Simulation summary

La3AsP [C2/m] by LDA (remark: doubtful: it includes the strain energy of another functional's geometry) -> ΔE$_{f}$ -1.13 eV atom⁻¹
rhombohedral CaZrO$_{3}$ (calcium zirconate) [R$\bar{3}$] by r²SCAN+D3(BJ) -> ΔE$_{f}$ -3.62 eV atom⁻¹ [measured: CaZrO3 (Pnma): formation enthalpy = -1767 kJ/mol (298 K, Kubaschewski's thermochemical tables)]
monoclinic Ag$_{2}$Al [P2$_{1}$/m] by HSE06 -> ΔE$_{f}$ -0.07 eV atom⁻¹
orthorhombic LaZnAl [Imma] by r²SCAN+SOC -> ΔE$_{f}$ -0.46 eV atom⁻¹
orthorhombic ordered Ti$_{0.5}$Hf$_{0.5}$ [Pmma] by PET-OMat-S (machine-learned potential) -> ΔE$_{f}$ 0.03 eV atom⁻¹
orthorhombic SrS$_{2}$ (strontium disulfide) [Immm] by HSE06 -> ΔE$_{f}$ -1.47 eV atom⁻¹
tetragonal HfZrZnIn [P4mm] by PET-OMAD-S (machine-learned potential) -> ΔE$_{f}$ -0.29 eV atom⁻¹
orthorhombic AgInSTe [I2$_{1}$2$_{1}$2$_{1}$] by AM05 (remark: doubtful: it includes the strain energy of another functional's geometry) -> ΔE$_{f}$ -0.28 eV atom⁻¹
GaAl2P3 [C2221] by GGA-PBEsol -> ΔE$_{f}$ -0.52 eV atom⁻¹
Ba3Lu2O7 [I4/mmm] by r²SCAN+D3(BJ)-ATM -> ΔE$_{f}$ -3.04 eV atom⁻¹
trigonal TlGeSbCl$_{6}$ [P312] by revTPSS -> ΔE$_{f}$ -0.87 eV atom⁻¹
tetragonal LiAg$_{2}$SbS$_{4}$ [I$\bar{4}$] by SOGGA11 -> ΔE$_{f}$ -0.23 eV atom⁻¹
triclinic CaZn$_{2}$Al$_{2}$Se$_{6}$ [P1] by r²SCAN -> ΔE$_{f}$ -1.11 eV atom⁻¹
trigonal MoTiSiC$_{3}$ [P3m1] by MACE-MPA-0 (machine-learned potential) -> ΔE$_{f}$ 0.01 eV atom⁻¹
Rb2AuH5 [I4mm] by PBEsol+D3 -> ΔE$_{f}$ -0.25 eV atom⁻¹
trigonal ordered InAs$_{0.25}$Sb$_{0.75}$ [P3m1] by r²SCAN+SOC (remark: doubtful: it includes the strain energy of another functional's geometry) -> ΔE$_{f}$ -0.26 eV atom⁻¹
tetragonal CoGe$_{2}$ (cobalt digermanide) [I4/mcm] by r²SCAN -> ΔE$_{f}$ 0.05 eV atom⁻¹
CdHg2Zn2Te5 [I-4m2] by LDA (remark: doubtful: it includes the strain energy of another functional's geometry) -> ΔE$_{f}$ -0.23 eV atom⁻¹
orthorhombic Hg$_{4}$S$_{2}$SeTe [Amm2] by vdW-DF-C09 -> ΔE$_{f}$ -0.28 eV atom⁻¹
cubic ZrIrAgIn [F$\bar{4}$3m] by HSE06 -> ΔE$_{f}$ -0.45 eV atom⁻¹
orthorhombic NbWB$_{2}$ [Pmc2$_{1}$] by r²SCAN -> ΔE$_{f}$ -0.62 eV atom⁻¹
Nb3PtN [Pmmm] by GGA-PBEsol -> ΔE$_{f}$ -0.74 eV atom⁻¹
tetragonal RuRh$_{2}$In$_{2}$Ga [I4/mmm] by GGA-PBEsol -> ΔE$_{f}$ -0.35 eV atom⁻¹
orthorhombic Tl$_{3}$VO$_{4}$ (thallium(I) orthovanadate) [Imm2] by r²SCAN -> ΔE$_{f}$ -1.68 eV atom⁻¹